Calculated properties

Compound & Space group & System & Functional & Remark & Calculated VBM–CBM gap [eV] & measured \\
\hline
LiBr & P42/mnm & - & GGA-PBEsol & - & 4.83 & LiBr (Fm-3m): optical gap = 7.2 eV (lowest absorption peak) \\
Sc2GeS & P63/mmc & - & AM05 & - & 0.00 & - \\
chalcopyrite-type zinc silicon diphosphide & - & -3% axial strain in the [110] direction & HSE & - & 1.99 & unstrained ZnSiP2 (I-42d): band gap = 2.13 eV (77 K, pseudodirect or indirect, weak, E perpendicular to c, possibly defect-related, absorption) \\
In4AlSb5 & I-4m2 & - & HSE & - & 0.61 & - \\
KTlCu4Nb2S8 & Pm & +2% (100) biaxial strain & HSE & - & 2.50 & - \\
Cd2Hg3Zn3S8 & P3m1 & - & vdW-DF-cx & - & 0.26 & - \\
Pb4S2SeTe & P4mm & +4.5% axial strain in the [100] direction & GGA-PBEsol & - & 0.00 & - \\
SrInGeH & P3m1 & - & GW (G₀W₀@HSE06) & - & 1.07 & - \\
SrYScTe4 & P2/m & - & GW (G₀W₀@r2SCAN) & - & 1.70 & - \\
4H-gallium monoselenide & - & +2% [11-20] uniaxial strain, lateral dimensions fixed & rVV10 & - & 0.16 & GaSe (P63mc): band gap = 2.3 eV (film, 3 layers, 77 K, scanning tunnelling spectroscopy) \\
Cu2CrS4 & P-42m & +1% (001) biaxial strain & SCAN0 & - & 2.06 & - \\
CaAuAgGe2 & I-4m2 & using the CaAuCuGe2 cell parameters & GGA-PBEsol & - & 0.00 & - \\
MgZn2O3 & I4/mmm & +0.8% biaxial strain in the (001) plane & MS-B86bl & - & 1.58 & MgZn2O3 (alloy, P63mc): band gap = 3.99 eV (film, optical transmission) \\
CuHgTlTe3 & Cm & - & B3PW91 & doubtful: the k-mesh, or the interpolation on it, may be too coarse & 0.20 & - \\
VF2Cl2 & P2/c & under 6 GPa & MS1 & - & 0.53 & - \\
LaTaPO & P4/nmm & - & r²SCAN & - & 0.00 & - \\
Mo4PdSi5 & P4/mmm & - & GGA-PBEsol & - & 0.00 & - \\
MgSb2 & Immm & - & HSEsol+SOC & - & 0.00 & - \\
bismuth oxyselenide & I4/mmm & - & HSE & - & 1.23 & - \\
RbYTe2 & R3m & - & HSE & - & 2.15 & - \\
Ru7Rh & Fmm2 & - & HSE & - & 0.00 & - \\
antiperovskite Ca3NBi & Pm-3m & - & PBEsol+D3 & - & 0.26 & - \\
SrBa2Zn2Ga2 & R-3m & - & HSE & - & 0.00 & - \\
Ga3BN2P2 & P-4m2 & - & LDA (VWN) & - & 0.25 & - \\
RhAl2 & Cmcm & - & HSE12s & - & 0.00 & - \\
SrRhGa & P4/nmm & -1.5% (001) biaxial strain & HSE & - & 0.00 & - \\
IrPt2 & P-3m1 & - & LDA & - & 0.00 & - \\
IrSF & P3m1 & under 2 GPa & HSE06+D3 & - & 2.30 & - \\
Al2BPAs2 & P3m1 & - & LDA (VWN) & - & 0.40 & - \\
HfTiSi & P4/nmm & +2.4% [110] uniaxial strain, lateral dimensions fixed & r²SCAN & - & 0.00 & - \\
AgCdPO4 & I-4 & - & HSE & - & 3.05 & - \\
CuCdAlSe3 & Cm & - & DD-r2SCANH+SOC & - & 1.53 & - \\